| formula | symmetry | system | functional | remark | V/N [Å³ per atom] | measured |
|---|---|---|---|---|---|---|
| PdSiS | Pca2_1 | - | r2SCAN meta-GGA | - | 16.4 | - |
| Cu2Se | P-3m1 | - | DFT (PBEsol) | - | 15.1 | Cu2Se (F-43m): volume = 16.60 Å³/atom (diffraction) |
| hexagonal Pd2Si | - | biaxial ε∥ = +1%, (10-10) plane | r2SCAN+rVV10 | - | 14.1 | unstrained Pd2Si (P-62m): volume = 13.94 Å³/atom (diffraction) |
| Ga5P2AsSb2 | I-4m2 | biaxial ε∥ = -2%, (001) plane | r2SCAN meta-GGA | - | 23.4 | - |
| MgTe | P4_2/mnm | uniaxial [100] strain of +1% | PET-OMat-S (machine-learned potential) | - | 36.1 | unstrained MgTe (P63mc): volume = 33.00 Å³/atom (diffraction) |
| CaZn | P4/mmm | - | DFT (PBEsol) | - | 23.6 | - |
| NiAgBi4 | P4/mmm | - | r2SCAN meta-GGA | - | 26.7 | - |
| InSnCrCl6 | P3 | - | rVV10 | - | 25.3 | - |
| ordered AlSb0.8As0.2 | R-3m | - | DFT (PBEsol) | - | 22.0 | - |
| NbMn2Ga | Fm-3m | ferromagnetic (001) planes stacked antiferromagnetically | HSE06 hybrid DFT | doubtful | 15.9 | - |
| Hf3PtS2Se6 | P2/m | - | MACE-MPA-0+D3(BJ) (machine-learned potential) | - | 22.7 | - |
| Sc2Cu4SiGeC2 | Amm2 | - | r2SCAN meta-GGA | - | 13.4 | - |
| simple hexagonal Sn | - | - | HSE06 hybrid DFT | - | 27.3 | Sn (I41/amd): volume = 27.06 Å³/atom (298 K, diffraction) |
| Ba2Sr2Se3Te | I4/mmm | at 8 GPa | PET-MAD-S 1.6+D3(BJ) (machine-learned potential) | - | 30.2 | - |
| CoFe2Si | Fm-3m | - | DFT-LDA | - | 10.2 | - |
| Ti3NbSi2 | Cmcm | - | BEEF-vdW | - | 15.7 | - |